Simulation summary

Cu2CdSiTe2S2 in C2 was studied in r²SCAN, where its calculated band gap equals 0.98 eV.

Within r²SCAN, GdAuTe₂ in C2/m is found to have a calculated band gap of 0.38 eV.

MgGeTeO₆ in P3̄1c was studied in HSE, where its calculated band gap equals 4.88 eV.

Within HSE, Cu₂In₂SiS₆ in Cc is found to have a calculated band gap of 1.69 eV.

Within DD-RSH-CAM with spin-orbit coupling, monoclinic Cu₂SiS₃ is found to have a calculated band gap of 2.98 eV. As measured, it has a band gap of 2.56 eV (powder).

AgIn₅Te₈ in P4̄2m was studied in DD-r²SCANH with spin-orbit coupling, where its calculated band gap equals 1.04 eV. When AgIn5Te8 (P-42m) is measured, the band gap is 1.11 eV (optical).

Ba₇Bi₃O₂ in I4/mmm was studied in r²SCAN, where its calculated band gap equals 0.00 eV.

Within r²SCAN+U, HfV₃O₉ in Cc is found to have a calculated band gap of 0.67 eV.

Sr₇TiN₆ in Pbcn was studied in HSE, where its calculated band gap equals 2.41 eV.

Within DD-r²SCANH, MgAl₁₀O₁₆ in R3m is found to have a calculated band gap of 8.69 eV.

Within an optimally tuned hybrid with spin-orbit coupling, Mg₂GeSiN₄ in Pmn2₁ is found to have a calculated band gap of 4.68 eV.

Within HSE, Cu2ZnBr4 in P-42m is found to have a calculated band gap of 2.77 eV.